First-principles data

Ti2Ga (Immm) by DFT-PBEsol -> density of states within about 0.2 eV of the Fermi level 0.737 states/eV per atom, mean Fermi velocity 2.668 10⁵ m/s, Drude plasma energy (mean over directions) 3.382 eV, resistivity times mean free path, ρλ (mean over directions) 16.42 10⁻¹⁶ Ω m²
rhombohedral NaAg2GaCl6 (R3) by PET-OMat-S (machine-learned potential) -> elastic constant C44 6.86 GPa, Poisson's ratio (Hill average) 0.375, longitudinal speed of sound in a polycrystal 3.263 km/s, transverse speed of sound in a polycrystal 1.461 km/s, elastic Debye temperature 170.4 K
triclinic Hg2AsI2 (P-1), under 2 GPa pressure by PET-MAD-S 1.6+D3(BJ) (machine-learned potential) -> volume 30.5 Å³/atom
delafossite AgInO2 (R-3m), +1.2% uniaxial strain along [1-100] by DFT-PBEsol -> volume 14.7 Å³/atom; vs experiment: unstrained AgInO2 (R-3m): volume 14.63 Å³/atom (diffraction)
SC16 GaAs by PET-OMAD-S (machine-learned potential) -> volume 20.9 Å³/atom; vs experiment: GaAs (F-43m): volume 22.59 Å³/atom (diffraction)
monoclinic Na2LaScSeS3 (Pm), -1% biaxial strain parallel to (010) by DFT-r2SCAN -> lattice constant a 6.951 Å, lattice constant b 4.059 Å, lattice constant c 7.020 Å, density 3.612 g/cm³, mean distance to the nearest neighbour 2.739 Å, shortest distance from Se to its first shell of neighbours 2.780 Å
FeAl (Imma), +3% biaxial strain in the (001) plane by DFT-r2SCAN (remark: without LO-TO splitting) -> top optical phonon 374 cm-1
monoclinic CsRbLi2TiSe4 (P2) by r2SCAN+D3(BJ) -> calculated band gap 2.16 eV
rhombohedral MgCN2 (R-3m), +2% uniaxial strain parallel to [0001] by DFT-r2SCAN -> lattice constant a 3.238 Å, lattice constant c 14.41 Å, density 2.449 g/cm³, mean distance to the nearest neighbour 1.473 Å, shortest distance from N to its first shell of neighbours 1.229 Å, longest distance from N to its first shell of neighbours 1.229 Å; vs experiment: unstrained MgCN2 (R-3m): a = 3.273, c = 14.128 Å (powder X-ray diffraction)
TiSi2-type TiGe2, -1.5% uniaxial strain parallel to [001] by SCAN -> density of states within about 0.2 eV of the Fermi level 0.323 states/eV per atom, energy relative to the unstrained cell 3.381 meV/atom, uniaxial stress, positive in tension -4.378 GPa
orthorhombic FeRhPt4 (Amm2), lattice fixed to that of FeRhNi4 by DFT (LDA) -> calculated band gap 0.00 eV
CdI2-type VI2, uniaxially strained by +3% along [1-100], zero transverse strain by HSE06+D3 -> mean distance to the nearest neighbour 2.862 Å, shortest distance from V to its first shell of neighbours 2.862 Å, longest distance from V to its first shell of neighbours 2.888 Å